At the PBE level, WB [P-6m2, No. 187] (nonmagnetic calculation) shows a cell volume per atom of 12 Å³/atom. Experimentally, WB (I41/amd) has a volume of 10.27 Å³/atom (diffraction).
According to r²SCAN+D4, As2TeSe2 [P1, No. 1] has a cell volume per atom of 29 Å³/atom.
At the r2SCAN level, GdPb3 [Pm-3m] shows a net magnetization of 0.0 μ_B/atom.
At the r2SCAN level, ZrMnIr2 [P4/mmm, No. 123] shows a calculated Eg of 0.0 eV.
At the PBEsol+U+V (each end's U and V by linear response) level, LiMnPO4 [I-4] (element: Li) shows a PBEsol+U+V average voltage for complete lithium deintercalation of 4.15 V.
According to r²SCAN0, RbLi2F3 [I4/mmm, No. 139] has a calculated Eg of 11.0 eV.
At the PBE level, Li2OH3F3 [Cmc21, No. 36] shows a cell volume per atom of 9 Å³/atom.
At the PBE level, Na2GaH5 [C2/m, No. 12] shows a net magnetization of 0.0 μ_B/atom.
At the r2SCAN level, LaScF6 [C2] shows a calculated minimum direct band gap of 6.68 eV.
At the r²SCAN+U level, Ni2(PO4)F [I41/amd, No. 141] shows a cell volume per atom of 11 Å³/atom.
According to r²SCAN+U+rVV10, Fe(OH)Br [C2/m, No. 12] has a net magnetization of 0.0 μ_B/atom.
According to r²SCAN+rVV10, Rb2TaBr4F2 [C2/m, No. 12] has a cell volume per atom of 29 Å³/atom.
At the r2SCAN level, Lu3Y2AgAu4 [R-3m] shows a net magnetization of 0.0 μ_B/atom.
At the HSE06 level, CsCdI3 [F222, No. 22] shows an E_form of -1.1 eV per atom.
According to r2SCAN, Mn2VGa [Fm-3m, No. 225] has a cell volume per atom of 14 Å³/atom. Experimentally, it has a volume of 14.15 Å³/atom (diffraction).
According to r²SCAN+rVV10, CuHg2AsSe4 [Cm, No. 8] has a density of 6.82 g/cc, a decomposition energy (negative if stable) of 73 meV atom⁻¹ and an E_coh per atom of 2.57 eV per atom.